* titanium monosilicide (TiSi) (Cmmm): PBEsol volume 14.1 A^3/atom
* ordered Sn0.375Si0.625 (P-43m): GFN1-xTB (tight binding) volume 25.6 A^3/atom
* Ni2FeMn (I-4m2): PBEsol (remark: not the ground state) volume 10.3 A^3/atom
* Li2NaN3C3O3 (Cm): PBE volume 12.6 A^3/atom
* ScLuAsP (I-4m2): PBE volume 21.0 A^3/atom
* 3R-MoSSe (R3m): LDA volume 18.1 A^3/atom
* Ag2MgZn3 (Cmcm): PBEsol volume 15.7 A^3/atom
* PdNiGe2 (Pmn21): PET-OMAD-S (machine-learned potential) volume 14.6 A^3/atom
* AlAg2F5 (P4/mmm): RPBE volume 15.8 A^3/atom
* ordered AlAs0.2Sb0.8 (Cm): r2SCAN volume 28.1 A^3/atom
* AlVLi2O4 (Pmmn): PBEsol volume 9.7 A^3/atom
* GaAlAsP (P3m1): r2SCAN volume 21.6 A^3/atom
* Sb2SeTe2 (Pm): MACE-MPA-0+D3(BJ) (machine-learned potential) volume 29.8 A^3/atom; vs lab value: Sb2SeTe2 (R-3m): volume 30.32 Å³/atom (302 K, diffraction)
* Bi2Te2Se (P2/m): RPBE+D3 volume 33.6 A^3/atom
* silicon dioxide (SiO2) (I4_1/amd): PET-MAD-S 1.6 (machine-learned potential) volume 8.5 A^3/atom; vs lab value: SiO2 (P3221): volume 12.55 Å³/atom (diffraction)
* Zn5SSe2Te2 (Cm): PBE volume 25.1 A^3/atom